Simulation summary

| compound | symmetry | system | functional | remark | result | observed |
|---|---|---|---|---|---|---|
| B19 MoIr | Pmma | - | PBE | - | a-axis length 4.455 Å; unit-cell edge length b 2.774 Å; c 4.847 Å; crystallographic density Dx 15.98 g/cc; avg. NN distance rNN 2.728 Å; minimum nearest-neighbour distance 2.728 Å | a = 4.429, b = 2.752, c = 4.804 Å (polycrystal, X-ray powder diffraction, on the paper's own axes) |
| K₃B₂Ta₃O₁₂ | P-62m | - | PBE | - | calculated energy gap 2.76 eV | band gap 4.0 eV (tungsten bronze) |
| CoCu | P-6m2 | (11-20) surface, 4.9 Å film | PBEsol | - | electronic DOS in a window of about ±0.2 eV centered on the Fermi energy 1.163 states/eV per atom; maximum atom-resolved spin moment 1.819 μ_B | - |
| NiCuSe₂S₂ | P2/m | - | PBEsol | - | electronic DOS in a window of about ±0.2 eV centered on the Fermi energy 0.542 states/eV per atom; GH 31.76 GPa; Hill-averaged Young's modulus 85.96 GPa | - |
| SiCO₄ | C222₁ | - | r2SCAN | - | hole eff. mass (directional harmonic avg.) 1.984 m_0 | - |
| NaCl-type SnSe (110) | - | 6.3 Å thick | SCAN | doubtful | work function 4.29 eV | SnSe (Pnma): work function 3.9 eV |
| β-Ge₃N₄ (0001) | P6₃/m | 6.2 Å thick | PBEsol | doubtful: it includes the strain energy of another functional's geometry | surface energy 2.04 J m-2 | - |
| ZrSiC₂ | R3m | neutral oxygen interstitial (Oᵢ), relative to the pure elements, supercell of 28 atoms | PBEsol | - | ΔEf -2.48 eV | - |
| monoclinic InSe | C2/m | sheet, 4-layer-thick film | LAK | - | conduction band minimum below the vacuum level 3.79 eV | InSe (layered, R3m): electron affinity 4.45 eV (few layers) |
| NiAs₂ (110) | Fm-3m | 8.3 Å thick | PBE | - | work function 4.69 eV | - |
| Al₂PAs (11-20) | P3m1 | 7.9 Å thick | PBE+D3 | - | IP 5.56 eV | - |
| Ta₂NbN₃ | R32 | vanadium atom occupying a tantalum lattice site, on 1 of 8 sublattice sites | optB88-vdW | doubtful: it includes the strain energy of another functional's geometry | substitution energy E_sub 0.24 eV | - |